Calculated properties

Ba3ZrHf2O9 (P4/mmm), uniaxially strained by +3% along [001]; HSE06@PBE; calculated lowest direct band-gap energy E_dir 5.362 eV
Sn3SiO8 (R-3), +1.6% biaxial strain in the (0001) plane; GGA-PBEsol; conduction-band effective mass 0.16 mₑ
purple plague (AuAl2) (Fm-3m), uniaxially strained by -0.75% along [001]; PET-OMat-S (machine-learned potential); volume 18.5 Å^3/atom [experiment: unstrained AuAl2 (Fm-3m): volume = 18.00 Å³/atom (diffraction)]
ordered InTe0.125S0.375Se0.5 (P3m1), uniaxially strained by +1% along [1-100]; r2SCAN+D3(BJ); mean transverse normal strain -0.274 %
8H-SiC (P6_3mc), (10-10)-plane biaxial strain: +1.5%; PET-OMat-S (machine-learned potential); strain energy per atom 7.443 meV/atom; mean in-plane stress σ∥ (positive = tensile) 7.424 GPa
LiMn2S4 (Fd-3m), ε = -2.25% along [110], all other strain components zero; SevenNet-0 (machine-learned potential); strain energy per atom 2.632 meV/atom; stress along the uniaxial loading direction (positive for tension) -2.306 GPa
TiCo (Pm-3m), (001)-plane biaxial strain: -4.5%; LDA (remark: doubtful); volume 12.0 Å^3/atom
Rb2V2Sb2O7 (P-3m1); PBE+U; volume 21.1 Å^3/atom
Fe4Pt5Ni7 (P-4m2); GGA-PBEsol; cell parameter a 3.654 Å; unit-cell parameter c 14.70 Å; D_calc 13.62 g cm⁻³; mean nearest-neighbor separation 2.563 Å; distance from nickel to the closest atom in its first coordination shell 2.558 Å; longest Ni bond length in the first coordination shell 2.668 Å
ordered MnS0.5Te0.5 (Cm); GGA-PBEsol; cell parameter a 6.857 Å; unit-cell parameter b 4.022 Å; unit-cell parameter c 6.420 Å; D_calc 5.217 g cm⁻³; mean nearest-neighbor separation 2.362 Å; lattice parameter β (conventional cell) 104.3 °
ordered Cd0.6Mg0.4Se0.8Te0.2 (Cm); GGA-PBE; average Mg-site bond length (4 nearest neighbors) 2.650 Å
WSTe (P-3m1), (0001)-plane biaxial strain: -2.25%; PBE+D3(BJ); frequency of the lowest Γ-point optical mode (negative values denote imaginary frequencies) 29.37 cm⁻¹